DFT results

Crystal  Symmetry  System  Theory  Remark  Result  measured
MgAgHf2Zr2Pd2  P4mm, tetragonal  1:1 superlattice  PET-MAD-S 1.6 (machine-learned potential)  -  mean atomic volume 19.6 Å3/atom  -
Co4NiPt  Pmn21, orthorhombic  2:2 superlattice  r²SCAN  -  theoretical band gap E_g 0.00 eV  -
powellite (calcium molybdate)  -  -  GGA-PBEsol  -  mean atomic volume 12.7 Å3/atom  volume 12.99 Å³/atom (298 K, diffraction)
NbVTe4  P-3m1  1 + 1 superlattice  HSE06+D3(BJ)  -  density of states within about 0.4 eV of the Fermi energy 0.377 states/eV per atom; spin polarisation near the Fermi level 16.05 %; largest local spin magnetic moment μ_spin 1.874 μB  -
In2Ga2PN2Sb  C2, monoclinic  1:1 superlattice  GGA-PBEsol  -  mean atomic volume 18.9 Å3/atom  -
WFePt2  P4/mmm  -  GGA-PBEsol  -  magnetization M 0.82 μB/atom  -
Zn2Ga2O5  R3m, rhombohedral  -  GGA-PBEsol  -  ΔH_f -1.72 eV per atom  -
HfZrCS  P-6m2, hexagonal  -  HSE06  -  density of states within about 0.4 eV of the Fermi energy 0.177 states/eV per atom  -
FeCoRuGe  R-3m, rhombohedral  2:2 superlattice  PET-OMat-S (machine-learned potential)  -  compression modulus 196 GPa  -
AgAuAl2S4  P3m1, trigonal  1:1 superlattice  HSE06  -  hole conductivity effective mass (directional harmonic mean) 0.746 mₑ  -
LaNiGe2  Cmcm, orthorhombic  -  HSEsol  -  mean atomic volume 18.6 Å3/atom  -
ScCu2Ag2Sn  Imm2, orthorhombic  1:1 superlattice  r²SCAN  -  mean interatomic distance between silver and its 6 nearest neighbouring atoms 2.665 Å  -
indium(I) selenide  R-3m, rhombohedral  -  HSE06  -  mean atomic volume 27.9 Å3/atom  -
CrFePt2  Pmm2  -  MACE-MPA-0 (machine-learned potential)  not the ground state  ΔH_f -0.21 eV per atom  -
MnZnMo2O8  P-1, triclinic  2:2 superlattice  GGA-PBEsol  -  mean atomic volume 10.8 Å3/atom  -
SrAg2Al  Cmcm  -  mBEEF  -  density of states within about 0.4 eV of the Fermi energy 0.490 states/eV per atom  -
ScAlTe3  Imm2, orthorhombic  1:1 superlattice  WC  doubtful  hole conductivity effective mass (directional harmonic mean) 3.649 mₑ  -
Pd4Si  Cmmm, orthorhombic  -  r²SCAN  -  a-axis lattice constant 3.986 Å; b 9.838 Å; lattice constant c 3.880 Å; density ρ 9.905 g/cm^3; mean NN distance 2.422 Å; mean interatomic distance between palladium and its 2 nearest neighbouring atoms 2.425 Å  Pd4Si (amorphous): density 10.3 g/cm³ (298 K)
Pd2Ga3  P-3m1, trigonal  -  r²SCAN  -  density ρ 8.633 g/cm^3; mean NN distance 2.536 Å; a-axis lattice constant 4.248 Å; lattice constant c 5.195 Å; mean interatomic distance between gallium and its 6 nearest neighbouring atoms 2.646 Å  -
AgRhCo  Pmm2  -  PET-OMat-S (machine-learned potential)  -  mean atomic volume 14.6 Å3/atom  -
MoCoIr2  P4/mmm  -  r²SCAN  -  mean atomic volume 13.5 Å3/atom  -
BaSrIn2Sn2H2  Pc, monoclinic  2:2 superlattice  r²SCAN  -  mean atomic volume 25.8 Å3/atom  -
SrPbH2O2ClBr  P3m1, trigonal  2:2 superlattice  r²SCAN  -  density ρ 4.741 g/cm^3; mean NN distance 1.824 Å; a-axis lattice constant 4.179 Å; lattice constant c 20.58 Å; mean interatomic distance between strontium and its 3 nearest neighbouring atoms 2.493 Å; mean interatomic distance between lead and its 3 nearest neighbouring atoms 2.510 Å  -
SrPt2GeSi  P4/nmm, tetragonal  -  r²SCAN  -  ΔH_f -0.93 eV per atom  -